compound & space group & case & functional & remark & result & measured \\
\hline
Mg3YSi2 & P6/mmm, #191 & under 1.5 GPa & LDA & - & near-Fermi-level density of states (DOS, window half-width ≈ 0.2 eV) 0.445 states/eV per atom & - \\
Ga2NAs & R3m, #160 & - & LDA & - & near-Fermi-level density of states (DOS, window half-width ≈ 0.2 eV) 0.125 states/eV per atom & - \\
Zn6Se5Te & R3, #146 & - & Stillinger-Weber (force field) & - & Voigt–Reuss–Hill shear modulus 31.93 GPa; Hill Young's modulus EH 83.17 GPa; C11 115.1 GPa; C12 50.27 GPa; C13 45.18 GPa; C33 119.5 GPa & - \\
3R-RhCuO2 & - & biaxial ε∥ = +1.2%, (0001) plane & PBE & - & unit-cell edge length a 3.160 angstrom; c lattice constant 17.00 angstrom; ρ 6.726 g cm⁻³; average nearest-neighbor distance ⟨dNN⟩ 1.905 angstrom; shortest O–X distance (X in the first shell) 1.849 angstrom; longest O bond length in the first coordination shell 2.073 angstrom & unstrained RhCuO2 (R-3m): a = 3.08, c = 17.09 Å \\
gaspéite (nickel carbonate) & - & [11-20] axis strained by +2%, remaining dimensions unchanged & r²SCAN & doubtful & orientationally averaged effective hole mass (harmonic average) 3.322 m_e & - \\
MgZn2O3 & Imm2 & -1.6% biaxial strain in the (001) plane & rigid-ion Morse (force field) & - & elastic strain energy 1.481 meV atom⁻¹; ⟨σ∥⟩ (tension positive) -1.321 GPa & - \\
WMoO6 & - & sheet & HSEsol & doubtful & electron affinity (EA) 7.42 eV & - \\
ReSSe & P63mc, #186 & - & LDA & - & near-Fermi-level density of states (DOS, window half-width ≈ 0.2 eV) 0.717 states/eV per atom & - \\
ZrHfBa2Te6 & P-3m1, #164 & under 3 GPa & PBE & - & volume change -7.563 % & - \\
iron(III) niobate (FeNbO4) & Cmmm, #65 & FM ordering & PBEsol & - & atomic volume 11.0 A^3/atom & FeNbO4 (P2/c): volume 10.82 Å³/atom (diffraction) \\
HfSnS4 & P-3m1 & - & HSEsol & - & theoretical smallest direct gap 2.374 eV & - \\
YNbO4 & P21 & - & RPBE & - & theoretical smallest direct gap 3.142 eV & YNbO4 (monoclinic fergusonite, C2/c): band gap 4.55 eV (powder, UV-vis diffuse reflectance) \\
MoNbSe4 & Cm, #8 & - & GFN1-xTB (tight binding) & - & atomic volume 18.3 A^3/atom & - \\
bcc iron & Im-3m, #229 & initial structure: Fmmm & PBE & - & net spin moment 2.17 μB per atom & saturation moment per atom 2.2 μB (bulk) \\
ordered Ge1.5Si1.5N4 & C2, #5 & - & SevenNet-l3i5 (machine-learned potential) & - & Voigt–Reuss–Hill shear modulus 119.0 GPa; Hill Young's modulus EH 300.6 GPa & - \\
manganese metagermanate (MnGeO3) & R3c, #161 & under 2.5 GPa & PBEsol & not the ground state & maximum local spin moment 4.423 Bohr magnetons & MnGeO3 (orthorhombic, Pbca) at ambient pressure: ordered moment 4.27 μB (for Mn, 1.1 K, Mn II site) \\